Computed values

When Ca4AsP11 [P1] (+1% biaxial strain in the (100) plane) is calculated with HSE06 hybrid DFT, the calculated electronic band gap is 1.77 eV.

We ran r2SCAN meta-GGA on SrLaZr2O6 [I-42m] and found that its calculated electronic band gap is 0.00 eV.

We ran MS1 on GaSnSb [P-3m1] and found that its calculated electronic band gap is 0.00 eV.

We ran DFT (PBEsol) on Cd3Zn3SeTe5 [P3m1] (at a pressure of 1 GPa) and found that its calculated electronic band gap is 0.26 eV.

Measurements on GaAl2N3 (alloy, P63mc) find a band gap of 4.87 eV (film, optical transmittance and reflectance). When GaAl2N3 [I4/mmm] (-2.4% biaxial strain in the (001) plane) is calculated with ωB97X, the calculated electronic band gap is 8.89 eV.

When Zr2NiAl [Pmm2] is calculated with HISS, the calculated electronic band gap is 0.00 eV.

As measured, GaP (phase not stated) has a band gap of 2.26 eV (near room temperature). We ran WC on GaP [P42/mnm] and found that its calculated electronic band gap is 1.03 eV.

We ran optB88-vdW on Sc2H2IBr3 [P3m1] and found that its calculated electronic band gap is 2.02 eV.